[r2SCAN+rVV10] monoclinic HfO6Te2 (P21): total magnetic moment per atom = 0.00 μ_B/atom
[Boltzmann equation in r2SCAN] monoclinic AlCa2O6Sb (P21/c), temperature: 300: r2SCAN BTE lattice thermal conductivity at room temperature, averaged over x, y and z = 7.78 W m⁻¹ K⁻¹, κ_lat along the lowest-conductivity axis (T = 300 K, r²SCAN) = 7.40 W m⁻¹ K⁻¹, highest-to-lowest directional ratio of lattice thermal conductivity κl at room temperature obtained by solving the BTE with r2SCAN force constants = 1.15, ⟨Γ/ω⟩ (phonon BTE, r2SCAN, 300 K) = 1.65 %, Wigner coherence term as a fraction of the total lattice thermal conductivity at room temperature (r2SCAN, Boltzmann transport) = 7.30 %
[r2SCAN] hexagonal yttrium fluorosulfide (YSF) (P-6m2), (0001) slab: γ_surf = 0.86 J m-2
[r2SCAN+rVV10] rhombohedral Ga2Se3Sn (R3m): computed Kane energy EP of the lowest direct interband transition = 2.48 eV
[r2SCAN] delta-zirconium dihydride (111) (Fm-3m): γ_surf = 1.34 J m-2
[r2SCAN] monoclinic HfN4SnZn2 (Pc): cell volume per atom = 13.4 Å^3/atom
[HSE06] CaMgCd2O4 (Pmn21): computed bandgap = 2.89 eV
[r2SCAN] Tl3Au5S4 (R-3m): bulk modulus B = 33 GPa
[r2SCAN+rVV10] Sr4Sb2Se (Cc): computed bandgap = 1.54 eV
[Boltzmann equation in r2SCAN] AlBN2 (I-42d), temperature: 300, grain: 20: r2SCAN BTE lattice thermal conductivity at room temperature, averaged over x, y and z = 113.20 W m⁻¹ K⁻¹, lowest directional κL at room temperature (r2SCAN, phonon BTE) = 99.38 W m⁻¹ K⁻¹, highest-to-lowest directional ratio of lattice thermal conductivity κl at room temperature obtained by solving the BTE with r2SCAN force constants = 1.21, ⟨Γ/ω⟩ (phonon BTE, r2SCAN, 300 K) = 0.20 %, Wigner coherence term as a fraction of the total lattice thermal conductivity at room temperature (r2SCAN, Boltzmann transport) = 0.00 %, r²SCAN κl,avg at room temperature and grain size d = 20 nm = 20.2 W m⁻¹ K⁻¹
[optB86b-vdW] rhombohedral thallium(I) hydroxide (TlOH) (R3m): cell volume per atom = 18.3 Å^3/atom
[G₀W₀@r2SCAN, with spin-orbit coupling where it matters, at 300 K] monoclinic AlGeO3 (C2/m): hole DOS effective mass (G0W0) = 2.57 m₀
[r2SCAN+rVV10] tetragonal BiLiTe2 (I41/amd): cell volume per atom = 29.6 Å^3/atom
[r2SCAN+rVV10] trigonal AsGaSe (P-3m1): ρ = 5.12 g cm⁻³, energy above the convex hull of competing phases = 43 meV atom⁻¹, atomisation energy per atom = 3.37 eV/atom, Fermi-level density of states = 0.06 per eV per atom
[r2SCAN] triclinic KP2S6Sb (P1): computed Eg (direct) = 2.57 eV; vs measured: KP2S6Sb (P21): band gap = 2.9 eV (powder, 295 K, UV-vis diffuse reflectance)
[PBEsol] rhombohedral AuBaPt2 (0001) (R-3m): work function = 1.79 eV
[r2SCAN+rVV10] orthorhombic Cs2PtTe2 (Immm): formation energy = -0.98 eV/atom
[r2SCAN] orthorhombic Ru2W (Cmcm): ρ = 14.94 g cm⁻³, energy above the convex hull of competing phases = 102 meV atom⁻¹, atomisation energy per atom = 6.80 eV/atom, Fermi-level density of states = 0.94 per eV per atom
[Boltzmann equation in r2SCAN+U] monoclinic F2Ni4O8PV (Cc): relative coherence contribution to the lattice thermal conductivity at room temperature (r2SCAN+U) = 11 %, mean phonon Γ/ω (r2SCAN+U, 300 K) = 1.9 %
[r2SCAN+rVV10] orthorhombic Pt3S2 (Cmmm): total magnetic moment per atom = 0.00 μ_B/atom
[r2SCAN] orthorhombic B2NiTa (101) (Pnma), no spin: work function = 4.54 eV
[HSE06] Bi2SnS4 (R-3m): computed Eg (direct) = 1.12 eV
[r2SCAN] tetragonal Hg2PdPt (213) (I4/mmm): work function = 4.73 eV
[a learned potential, on a structure that the potential relaxed and DFT didn't] Na2LiC16Te (R-3m): volume after relaxation with a machine-learning interatomic potential instead of DFT = 12.20 Å^3/atom, energy of formation ΔEf from a machine-learned interatomic potential at the geometry optimized with that potential rather than DFT = -0.142 eV/atom, ΔE_MLIP vs. competing phases (MLIP-relaxed, not DFT-relaxed) = 38 meV atom⁻¹